A (100)-oriented surface of HfZrTi₂O₈ (I4̄m2, No. 119) (thickness t = 3.4 Å) was studied in r²SCAN, where its theoretical E_gap equals 3.70 eV. A 2D sheet of 2H-tungsten ditelluride (4-layer) was studied in r2SCAN+rVV10, where its E_vac − E_VBM equals 4.78 eV. When undoped ZnS (zincblende, F-43m) is measured, the band gap is 3.8 eV (direct). An As dopant on a S site (site 1 of 3) in zinc sulphide (R3m, No. 160) (substitution level 1/12) was studied in LDA (remark: doubtful: the moment doesn't fit the electron count, so bands are partly filled on this k-mesh), where its theoretical maximum gap around the Fermi energy equals 1.526 eV and its theoretical E_LUMO − E_HOMO equals 0.000 eV. Within PBE, a neutral missing Mo atom in NbMoRu₆ (P4/mmm, No. 123) (32-atom supercell at +2% (001) epitaxial strain) is found to have an average outward relaxation of the first-neighbor shell around the defect of -0.030 angstrom and a largest displacement of a host atom of 0.046 angstrom. HfTiS₄ (P2/m, No. 10) was studied in LDA, where its theoretical E_gap equals 0.00 eV. The (100) surface of Mo3Ag2 (C2/m) (13.6 Å film) was studied in r²SCAN, where its E_vac − EF equals 4.00 eV. Measurements on GeSe (Pnma) find a band gap of 1.26 eV (nanostructure, 4 layers, diffuse reflectance). A 2D sheet of alpha-germanium selenide (Pnma, No. 62) (3-layer) was studied in HSE06@PBE, where its theoretical E_gap equals 1.39 eV. A 2D sheet of 6H-cadmium iodide (P3̄m1, No. 164) (2-layer) was studied in PBEsol, where its E_vac − E_CBM equals 4.03 eV. A neutral As vacancy (next to 6 Al) in ScAl2As3 (P-6m2) (24-atom cell, from the pure elements) was studied in PBEsol, where its formation energy equals 1.84 eV. A (101̄0)-oriented surface of W₂Mo (P3̄m1, No. 164) (thickness t = 11.5 Å) was studied in LDA, where its γ_surf equals 3.76 J m⁻². A Zn dopant on a Si site (next to 3 Ni and 6 Pd) in Pd₃Ni₃GeSi₂ (P3, No. 143) (substitution level 1/6) was studied in PBE, where its substitution energy E_sub equals 1.04 eV. Within r²SCAN, an Ag dopant on an Ir site in cubic Laves phase YIr₂ (substitution level 1/16) is found to have an average DOS within approximately ±0.4 eV of the Fermi level of 0.647 states/eV per atom.